DFT results

| Formula | Symmetry | Case | Method | Volume [A^3/atom] | expt. |
|---|---|---|---|---|---|
| sodium tetraselenoantimonate (Na₃SbSe₄) | I4̄2m, tetragonal | - | DFT (r2SCAN) | 33 | Na3SbSe4 (I-43m): volume 26.38 Å³/atom (diffraction) |
| antiperovskite La₃AlC | - | - | DFT (r2SCAN) | 28 | - |
| CrW₃Si₈ | C222, orthorhombic | - | SevenNet-l3i5 (machine-learned potential) | 13 | - |
| RbAgH₂I₄ | I222, orthorhombic | - | MACE-MPA-0 (machine-learned potential) | 36 | - |
| delafossite silver aluminum oxide | R3̄m, rhombohedral | - | PET-OMAD-S (machine-learned potential) | 11 | AgAlO2 (P63/mmc): volume 11.09 Å³/atom (diffraction) |
| Pb₂CuO₂F₂ | I4/mmm, tetragonal | - | r2SCAN+rVV10 | 14 | - |
| BiSbTe₂Cl₂ | Pm, monoclinic | - | HSE06+D3 | 33 | - |
| zinc(II) selenide (ZnSe) | I4/m, tetragonal | - | SevenNet-l3i5 (machine-learned potential) | 28 | ZnSe (F-43m): volume 22.55 Å³/atom (diffraction) |
| CaZnGe | P6₃/mmc, hexagonal | - | hybrid DFT (HSE06) | 22 | - |
| 4H hexagonal elemental silver | - | [112̄0] axis strained uniaxially by +2.4% | TM | 17 | unstrained Ag (P63/mmc): volume 18.04 Å³/atom (diffraction) |
| Mg₃CuAg₂ | P4/mmm, tetragonal | - | PET-MAD-S 1.6 (machine-learned potential) | 17 | - |
| ordered Mg₀.₁₂₅Cd₀.₈₇₅S | P3m1, trigonal | - | PET-OMat-S (machine-learned potential) | 26 | - |
| CuSnS₃ | R3̄, rhombohedral | [0001] axis strained uniaxially by -2.25% | HSE06+D3(BJ) | 19 | - |
| Cu2Sb-type MnAlGe | P4/nmm | at 20 GPa | HSEsol | 13 | MnAlGe (P4/nmm) at ambient pressure: volume 15.15 Å³/atom (diffraction) |
| HgPb₂I₃Cl | Cm, monoclinic | - | DFT (r2SCAN) | 49 | - |
| SrCd₂Sn₂ | I4/mmm, tetragonal | - | DFT (LDA) | 27 | - |